Computed values

Li4CuNBrCl in Imm2, +1% biaxial strain in the (010) plane, other dimensions held by r²SCAN → low-frequency dielectric constant 9.2
NaLi2BN2 in I4/mmm by PBEsol → low-frequency dielectric constant 14.5
Cs2GeS3 in C2/m by PBEsol → low-frequency dielectric constant 8.5
LiTiIrSn in F-43m, cell parameters taken from LiHfIrSn by AM05 → low-frequency dielectric constant 36.6
ZnMg3S3Se in R3m, biaxially strained by +1% in the (11-20) plane by PBEsol → low-frequency dielectric constant 7.7
CaGa2O4 in P2_1 by r²SCAN → low-frequency dielectric constant 9.9 [experiment: CaGa2O4 (phase not stated): static permittivity = 10.6 (ceramic, at microwave frequency, sintered at 1275 C)]
LiCuAl2S4 in I-4 by LDA → low-frequency dielectric constant 7.7
RbGaH4 in F-43m by r2SCAN+D3(BJ)-ATM → low-frequency dielectric constant 5.1
PbCd2S3 in Imm2, +4.5% axial strain along [001] at fixed cross-section by r²SCAN → low-frequency dielectric constant 11.0
Be3CdS2Se2 in R3m, cell parameters taken from Be3ZnS2Se2 by r²SCAN → low-frequency dielectric constant 8.5
YScIn2N4 in C2/m, biaxially strained by +2.4% in the (001) plane by PBEsol → low-frequency dielectric constant 79.2
RbNa2TaSe4 in I-42m by r2SCAN+D3(BJ) → low-frequency dielectric constant 7.7
CsRbLi4Cl6 in C2/m by PBEsol → low-frequency dielectric constant 12.1
La4Ti3O12 in R-3, biaxially strained by +1.5% in the (0001) plane by r²SCAN → low-frequency dielectric constant 82.9
pyrite-type SiN2, +2% axial strain along [111] at fixed cross-section by r2SCAN+D3(BJ) → low-frequency dielectric constant 10.9
rock-salt AgCl in Fm-3m by PBEsol → low-frequency dielectric constant 12.4 [experiment: static permittivity = 12.3 (rock salt (B1), at 1 MHz)]
SrCaPb2O6 in Pmc2_1, cell parameters taken from SrCaTi2O6 by PBEsol → low-frequency dielectric constant 22.2
ZnO in F-43m by PBEsol (remark: doubtful: two programs disagree under PBEsol) → low-frequency dielectric constant 12.2 [experiment: ZnO (wurtzite, P63mc): static permittivity = 9]
SrMg2TeO6 in R-3, at 7.5 GPa by PBEsol → low-frequency dielectric constant 11.2
RbNa2SbO4 in I-42m by r2SCAN+D3(BJ) → low-frequency dielectric constant 6.0
CaYAgSe3 in Cmcm by PBEsol → low-frequency dielectric constant 20.6
ordered CaS0.25Se0.75 in Cmmm, biaxially strained by -2.4% in the (001) plane by r²SCAN → low-frequency dielectric constant 10.6
CO2 in C2, biaxially strained by -1% in the (001) plane by r²SCAN → low-frequency dielectric constant 5.3 [experiment: unstrained CO2 (Pa-3): static permittivity = 2.12 (polycrystal, 96% dense, time-domain reflectometry)]
YSc2InN4 in Pmm2 by PBEsol (remark: doubtful) → low-frequency dielectric constant 61.0
HfS2 in C2/m by PBEsol (remark: doubtful) → low-frequency dielectric constant 34.8 [experiment: HfS2 (CdI2 type, P-3m1): static permittivity = 23.1 (in the basal plane, 298 K, from oscillator fit to reflectance, infrared reflectance)]
YSc2AlInN5 in Cm by r²SCAN → low-frequency dielectric constant 80.7
MgCd2S3 in P3m1 by r²SCAN → low-frequency dielectric constant 8.0
CsMgAgS2 in Cmme by r²SCAN → low-frequency dielectric constant 8.7
CaHfF6 in C2/m by r²SCAN → low-frequency dielectric constant 5.2
YSeO3F in P2_1/m, +1.5% axial strain along [100] at fixed cross-section by PBEsol → low-frequency dielectric constant 8.1
Ca5B3O9F in Cm, -0.75% uniaxial strain parallel to [010] by PBEsol → low-frequency dielectric constant 11.4
BePbZn2S4 in I-42m by PBEsol → low-frequency dielectric constant 12.5